DFT (PBEsol) run on wurtzite indium nitride (space group P6₃mc, No. 186) finished: C44 = 47.78 GPa, Poisson's ratio νH in the Hill approximation = 0.327, calculated Vickers hardness (empirical relation) = 8.141 GPa, polycrystalline longitudinal sound velocity = 5.496 km s⁻¹, polycrystalline transverse sound velocity = 2.787 km s⁻¹, Debye temperature from elastic constants = 373.7 K; vs expt.: Knoop hardness 1140 kgf/mm² (wurtzite), Debye temperature 660 K (298 K); InN (P63mc): C44 55 GPa (film, grazing-incidence inelastic x-ray scattering)